{"formula": "GeSi₈C₃", "sg": "P3m1", "xc": "LDA", "remark": "doubtful: it includes the strain energy of another functional's geometry", "formation energy [eV/atom]": 0.35}
{"formula": "Rh₅Co", "sg": "P3̄m1", "case": "(0001)-plane biaxial strain: +0.5%", "xc": "PBEsol+DMFT", "largest lasting moment of a d shell in the paramagnet [μB]": 1.000, "largest instantaneous moment of a d shell [μB]": 1.762, "mass enhancement of the quasiparticles": 1.655}
{"formula": "HfTa₂C", "sg": "Cmmm", "case": "Cmmm ordering, 67% unlike pairs", "xc": "r2SCAN", "lattice constant a [Å]": 4.790, "lattice constant b [Å]": 8.673, "lattice constant c [Å]": 3.086, "density [g/cm³]": 14.31, "mean distance to the nearest neighbour [Å]": 2.204}
{"formula": "CeMn₃B₂", "sg": "P6/mmm", "xc": "PBEsol", "volume [Å³/atom]": 11.4}
{"formula": "Ag₂Cd₂InGa", "sg": "Pm", "case": "(001)-plane biaxial strain: +1.2%", "xc": "r2SCAN", "lattice constant a [Å]": 5.605, "lattice constant b [Å]": 3.114, "lattice constant c [Å]": 6.976, "density [g/cm³]": 8.542, "mean distance to the nearest neighbour [Å]": 2.849, "shortest distance from Cd to its first shell of neighbours [Å]": 2.888}
{"formula": "Sc₃IrO₆", "sg": "R3̄", "case": "+1% (0001) biaxial strain, out-of-plane dimension fixed", "xc": "r2SCAN", "hole mass (harmonic mean over directions) [m_e]": 2.410, "mean in-plane stress, positive in tension [GPa]": 4.090}
{"formula": "C3H5N9", "sg": "P-1", "case": "at 1.5 GPa", "xc": "r2SCAN+D3(BJ)", "lattice constant a [Å]": 4.825, "lattice constant b [Å]": 5.767, "lattice constant c [Å]": 11.44, "density [g/cm³]": 1.848, "mean distance to the nearest neighbour [Å]": 1.189, "shortest distance from H to its first shell of neighbours [Å]": 1.018}
{"formula": "alpha-Ti", "sg": "P63/mmc", "case": "+0.5% biaxial strain in the (11-20) plane", "xc": "PBEsol", "calculated band gap [eV]": 0.00, "observed": "unstrained Ti (P63/mmc): band gap 0 eV (a metal, no gap)"}
{"formula": "K₃Ag₃SbAs", "sg": "R3m", "case": "at 4.5 GPa", "xc": "evGW0@PBEsol", "onset of strong absorption (10 per μm) [eV]": 2.040, "reflectance at 589 nm [%]": 36.08, "refractive index at 589 nm": 3.918, "extinction coefficient at 589 nm": 0.573, "refractive index at 193 nm": 1.123, "extinction coefficient at 193 nm": 1.423}
{"formula": "YIn5AlN7", "sg": "R3m", "xc": "MGGAC", "calculated band gap [eV]": 1.48}
{"formula": "Cs₄Mg₂SnSi", "sg": "Amm2", "xc": "WC", "volume [Å³/atom]": 42.9}
{"formula": "La₂Au₆In", "sg": "Fm3̄m", "xc": "r2SCAN", "volume [Å³/atom]": 23.4}
{"formula": "CH₇F₅N₆O₂S", "sg": "P1̄", "case": "at 1 GPa", "xc": "r2SCAN+D3(BJ)", "volume [Å³/atom]": 9.0, "observed": "CH7F5N6O2S (P-1) at ambient pressure: volume 10.11 Å³/atom (293 K, diffraction)"}
{"formula": "L1₁-ordered PtCu", "case": "+1.6% (101̄0) biaxial strain, out-of-plane dimension fixed", "xc": "PET-OMAD-S (machine-learned potential)", "energy relative to the unstrained cell [meV/atom]": 9.434, "mean in-plane stress, positive in tension [GPa]": 6.713}
{"formula": "RhFeNi₂O₆", "sg": "R3", "case": "R3 ordering, 100% unlike pairs", "xc": "vdW-DF2", "largest spin moment on one atom [μB]": 1.229}
{"formula": "Nb₅Se₄", "sg": "I4/m", "case": "(110)-plane biaxial strain: +2%", "xc": "GFN1-xTB (tight binding)", "calculated band gap [eV]": 0.00, "observed": "unstrained Nb5Se4 (I4/m): band gap 0 eV (a metal, no gap)"}
{"formula": "Ag₅PO₄Te", "sg": "P4/nmm", "xc": "HSEsol+SOC", "volume [Å³/atom]": 16.0}
{"formula": "FeCo₃B₂", "sg": "Fmm2", "xc": "r2SCAN", "density [g/cm³]": 8.053, "mean distance to the nearest neighbour [Å]": 2.115, "lattice constant a [Å]": 4.139, "lattice constant b [Å]": 7.204, "lattice constant c [Å]": 7.034, "mean distance from the Fe site to its 15 nearest neighbours [Å]": 2.468}
{"formula": "V₃MnGa₂C₂", "sg": "P3̄m1", "case": "P3̄m1 ordering, 17% unlike pairs", "xc": "PET-OMat-S (machine-learned potential)", "transverse speed of sound in a polycrystal [km/s]": 4.096, "elastic Debye temperature [K]": 592.9}
{"formula": "Sn₂ZrPbO₆", "sg": "P4mm", "xc": "HSE06", "remark": "doubtful", "hole mass (harmonic mean over directions) [m_e]": 0.731}
{"formula": "In₄GaAs₃Sb₂", "sg": "Imm2", "case": "(010)-plane biaxial strain: +2.25%", "xc": "r2SCAN", "longest distance from As to its first shell of neighbours [Å]": 2.915, "strain normal to the (010) plane [%]": -1.276}
{"formula": "SrRuFeO₆", "sg": "P3̄1m", "xc": "rev-vdW-DF2", "remark": "not the ground state", "density of states within about 0.4 eV of the Fermi level [states/eV per atom]": 0.463, "spin polarisation near the Fermi level [%]": -14.63, "largest spin moment on one atom [μB]": 2.172}
{"formula": "PbSn₂HgTe₄", "sg": "Imma", "case": "Imma ordering, 62% unlike pairs", "xc": "HSE06", "density of states within about 0.4 eV of the Fermi level [states/eV per atom]": 0.247}
{"formula": "Cs₂NiF₅", "sg": "P4/mmm", "xc": "PBEsol", "transverse speed of sound in a polycrystal [km/s]": 1.841, "elastic Debye temperature [K]": 223.1}
{"formula": "ZnTlGaSe₂Te₂", "sg": "C2", "xc": "PBEsol", "volume [Å³/atom]": 28.9}
{"formula": "FeCo₃Ge", "sg": "Cmcm", "case": "at 2 GPa", "xc": "r2SCAN", "lattice constant a [Å]": 3.989, "lattice constant b [Å]": 14.24, "lattice constant c [Å]": 3.994, "density [g/cm³]": 8.938, "mean distance to the nearest neighbour [Å]": 2.439, "shortest distance from Ge to its first shell of neighbours [Å]": 2.444}
{"formula": "Al5GaP5As", "sg": "P1", "xc": "r2SCAN", "hole mass (harmonic mean over directions) [m_e]": 0.325}
{"formula": "Fe₄Co₃NiB₄", "sg": "Amm2", "xc": "rSCAN", "density of states within about 0.4 eV of the Fermi level [states/eV per atom]": 0.558, "spin polarisation near the Fermi level [%]": -53.27, "largest spin moment on one atom [μB]": 2.523}
{"formula": "Ba₆SbP₅", "sg": "P31m", "xc": "r2SCAN", "mean electron effective mass [m_e]": 0.37}
{"formula": "Zr3AlN", "sg": "Cmcm", "xc": "HSE06", "density of states within about 0.2 eV of the Fermi level [states/eV per atom]": 0.387}
{"formula": "TiSTe", "sg": "Aem2", "xc": "HSE06", "calculated band gap [eV]": 0.00}
{"formula": "Y₂C₃N₆", "sg": "C2/m", "case": "uniaxial strain ε = +1% along [010]", "xc": "SevenNet-l3i5 (machine-learned potential)", "volume [Å³/atom]": 13.2}